First-principles data

ordered W₀.₅Mo₀.₅O₂ [Cmmm] was studied in DFT-PBE, where its formation energy equals -1.9 eV per atom.

Within PBE+U, Ca₂CuVF₁₀ [P1̄] is found to have a formation energy of -3.3 eV per atom.

Pt₅B [I4/mmm] was studied in PET-OMat-S (machine-learned potential), where its formation energy equals 0.0 eV per atom.

Within DFT (LDA), cubic germanium monoselenide is found to have a formation energy of -0.2 eV per atom. Measurements on GeSe (Pnma) find a formation enthalpy of -0.26066 eV/atom (298.15 K).

Within PET-MAD-S 1.6 (machine-learned potential), Cd₃B₂Sn₃C₂ [P6̄m2] is found to have a formation energy of 0.9 eV per atom.

Within DFT-PBEsol, RbAlH4 [I-4m2] is found to have a formation energy of -0.2 eV per atom.

copper(I) gallium oxide (CuGaO₂) [P3m1] was studied in r2SCAN+D3(BJ)-ATM, where its formation energy equals -1.2 eV per atom.

LiCu₃V₂F₁₂ [Cmmm] was studied in PBE+U, where its formation energy equals -2.5 eV per atom.

B2 TiCu [Pm-3m] was studied in DFT-PBEsol, where its formation energy equals 0.0 eV per atom. In experiments on TiCu (P4/nmm), the formation enthalpy is -22.25 kJ/mol (calorimetry).

SnSi₂ [P6/mmm] was studied in DFT (LDA) (remark: doubtful: it relaxed to a cell whose proportions differ from the given one's by over 8%), where its formation energy equals 0.4 eV per atom.

Within DFT-PBEsol, moissanite-6H (carborundum) (P63mc starting geometry (form 2)) is found to have a formation energy of -0.3 eV per atom. In experiments on SiC (P63mc), the formation enthalpy is -65.2 kJ/mol (6H, 298 K).

MgZn2O3 [Cm] (Cm order with 44% unlike pairs) was studied in DFT-PBE, where its formation energy equals -1.8 eV per atom.

CoFePt3Ni3 [P-4m2] was studied in PET-OMat-S (machine-learned potential), where its formation energy equals -0.1 eV per atom.

Ca₂NiNbO₆ [P2₁/m] was studied in PBE+U, where its formation energy equals -2.7 eV per atom.

Within SevenNet-l3i5 (machine-learned potential), ordered Zr₀.₄Ti₀.₆N [C2/m] is found to have a formation energy of -1.7 eV per atom.

Within DFT-PBE, C11b tungsten silicide is found to have a formation energy of -0.3 eV per atom. Measurements on it find a formation enthalpy of -22.2 kcal/mol (298 K).